| compound | space group | system | theory | remark | average volume per atom [Å³/atom] | lab value |
|---|---|---|---|---|---|---|
| Li₂CdGeS₄ | I4̄2m, No. 121 | - | AM05 | - | 21.3 | Li2CdGeS4 (Pmn21): volume 21.10 Å³/atom (296 K, diffraction) |
| MnFePtNi | P4mm | - | PET-OMat-S (machine-learned potential) | not the ground state | 13.3 | - |
| ScGaMgO₄ | R3m, No. 160 | - | DFT-LDA | - | 11.0 | - |
| Cs₂LiLuI₆ | I4/mmm, No. 139 | - | GGA-PBEsol | - | 40.2 | - |
| Zn2SbMn3O8 | R-3m | - | HSE06 hybrid DFT | not the ground state | 11.6 | - |
| MgRh6Pt | C2/m | at 7.5 GPa | GGA-PBEsol | - | 13.5 | - |
| Li2LaYS4 | I-4m2 | - | r²SCAN-L | - | 22.0 | - |
| Ba₄Au₂AsP | P2/m, No. 10 | - | GGA-PBEsol | - | 35.3 | - |
| Cr₄AlGa | P4/nmm, No. 129 | - | PET-OMat-S (machine-learned potential) | - | 12.7 | - |
| Pt₅Se₉Te | Cm, No. 8 | - | r²SCAN+D3(BJ) | - | 21.3 | - |
| Ba₂RuNbO₆ | P4/mmm, No. 123 | P4/mmm configuration, 33% heteroatomic pairs | r2SCAN meta-GGA | - | 13.4 | - |
| Ti₂WAl₂ | C2/m, No. 12 | +1.2% biaxial strain parallel to (001) | EAM (force field) | doubtful: it relaxed to a cell whose proportions differ from the given one's by over 8% | 18.0 | - |
| Cr₃Ge | Fm3̄m, No. 225 | - | r2SCAN meta-GGA | doubtful | 13.2 | - |
| Ca2GeS4 | P21/m | +1.2% uniaxial strain along [001] | PET-MAD-S 1.6 (machine-learned potential) | - | 23.2 | - |
| carbon dioxide | Pbcn, No. 60 | under 4.5 GPa | r²SCAN+rVV10 | - | 11.1 | CO2 (Pa-3) at ambient pressure: volume 14.82 Å³/atom (150 K, diffraction) |
| Pb₃SiO | Pm3̄m, No. 221 | - | DFT-LDA | - | 23.0 | - |